Compound; Symmetry; Case; Theory; Remark; Result; measured
triclinic ordered In0.5Al0.25Ga0.25Te0.5Se0.5; P1; -; MS0; -; directional harmonic mean hole mass ⟨1/mh*⟩⁻¹ 0.472 m0; -
tetragonal Hf4FeNi; P4/mmm; -; HSE06; -; calculated band-gap energy 0.00 eV; -
tetragonal CdGa2SiAs4; I-42m; -; LDA; -; B0 72 GPa; -
tetragonal LaZr2Ir2; I4/mmm; -; WC; -; density of electronic states g(E) within roughly 0.2 eV on either side of the Fermi level 0.732 states/eV per atom; -
tetragonal Na2GeN2; I4/mmm; +0.75% biaxial strain parallel to (100); r²SCAN; -; "strain energy 0.716 meV atom⁻¹; mean in-plane normal stress in the tension-positive convention 0.923 GPa"; -
Ti6Au4InPb; I4/mmm; -; PBEsol+DMFT; -; "long-time d-shell moment in the paramagnet (maximum over sites) 0.466 μB; highest instantaneous on-site magnetic moment of the d electrons 1.726 μB; mass enhancement m*/m 1.447"; -
hexagonal RbLiS; P-6m2; -; HSE06; -; calculated direct gap Eg,dir 3.376 eV; -
orthorhombic Ba4TeSeH4; Cmmm; -; PBEsol; -; "relative permittivity εr (electronic contribution, averaged over directions) 5.713; isotropically averaged refractive index n(λ → ∞) 2.390"; -
trigonal LaMgAg2In2; P-3m1; -; WC; -; density of electronic states g(E) within roughly 0.2 eV on either side of the Fermi level 0.616 states/eV per atom; -
monoclinic Cu2AgAl3S6; C2; -; r²SCAN+D3(BJ)-ATM; doubtful: it includes the strain energy of another functional's geometry; formation energy from the elements -0.97 eV/atom; -
tetragonal ZnSnSb2; P-4m2; -; r²SCAN; -; mean atomic volume 31.5 Å³ per atom; -
InVO4-V; -; -3% biaxial strain parallel to (001); HSE06; -; calculated direct gap Eg,dir 3.005 eV; -
RuPt2Al3; P4/mmm; -; r²SCAN; -; "density of electronic states g(E) within roughly 0.4 eV on either side of the Fermi level 0.230 states/eV per atom; highest Γ-point phonon frequency of the simulation cell 416.0 cm^-1"; -
BaCO3; Ama2; -; HSE06; -; mean atomic volume 16.7 Å³ per atom; BaCO3 (Pnma): volume 15.22 Å³/atom (diffraction)
MgHgS2; R-3m; at 4 GPa; PET-MAD-S 1.6+D3(BJ) (machine-learned potential); -; mean atomic volume 21.8 Å³ per atom; -
tetragonal TiPd2; I4/mmm; +2% axial strain in the [100] direction; r²SCAN; -; "density of electronic states g(E) within roughly 0.2 eV on either side of the Fermi level 0.554 states/eV per atom; average electron speed at the Fermi level 3.647 10⁵ m/s; uniaxial stress (tension positive) -1.970 GPa"; -
cubic GaSbO4; F-43m; -; HSE06; -; lowest zone-centre optic mode frequency (negative when imaginary) -124.5 cm^-1; -
tetragonal LaPd2Au4; I4/mmm; -; HSE12; -; calculated band-gap energy 0.00 eV; -
orthorhombic HfTaC2; Pmmn; -; PBEsol; -; bulk resistivity at room temperature 16.9 uOhm cm; -
monoclinic Cu2CoSiS4; Pc; -; HSE06; not the ground state; mean distance between the cobalt site and the 4 closest atoms 2.323 Å; -
BaSrCuAg; F-43m; -; WC; -; formation energy from the elements 0.02 eV/atom; -
TiPtSi; Pnma; -; PBEsol; -; mean atomic volume 14.5 Å³ per atom; -
rhombohedral ordered Sn0.375Si0.625; R3m; -; PBEsol; -; "elastic tensor component C33 128.8 GPa; elastic tensor component C44 26.59 GPa; Poisson's ratio (Hill) 0.312; Vickers hardness HV from an empirical formula 4.006 GPa; polycrystalline longitudinal sound velocity 4.845 km s⁻¹; vt (polycrystal) 2.531 km s⁻¹"; -
AuPS2; Pm; -; r²SCAN+D3(BJ); -; mean atomic volume 21.8 Å³ per atom; -